First-principles data

orthorhombic ZrTaN$_3$ (Pnma) was studied in r²SCAN, where its theoretical density equals 9.72 g/cm3 and its atomization energy per atom equals 7.07 eV per atom. orthorhombic Ba$_3$Rh (Immm) was studied in r²SCAN, where its formation enthalpy equals -0.20 eV per atom. CaCrF6 (R-3) was studied in r2SCAN+U, where its V/N equals 14.3 Å³ per atom. When it is measured, the volume is 14.54 Å³/atom (diffraction). Within r2SCAN+U, monoclinic TiVO$_4$ (P2/c) is found to have an energy gain of the FM state over the most stable alternative spin configuration of 2 meV per magnetic atom.